crystal & space group & method & mean atomic volume [Å³/atom] & experimental value \\
\hline
orthorhombic tridymite (SiO$_{2}$) & C222$_{1}$ & LDA & 12.8 & volume = 15.08 Å³/atom (diffraction) \\
K2Al3Ga3 & R3m & PW91 & 24.3 & - \\